First-principles data

We ran r²SCAN on cesium peroxide in Immm and found that its volume per atom is 26.4 Å³ per atom. Experimentally, CsO (Immm) has a volume of 26.11 Å³/atom (diffraction). We ran r2SCAN+rVV10 on Mo2 P1 Se2 in R$\bar{3}$m and found that its volume per atom is 19.0 Å³ per atom. We ran GGA-PBEsol on MgSnO2 in P21/m (+0.5% uniaxial strain along [010]) and found that its electron effective mass is 0.65 m_e. When C1 Sn2 Te6 in C222 is calculated with r²SCAN, the volume per atom is 43.8 Å³ per atom.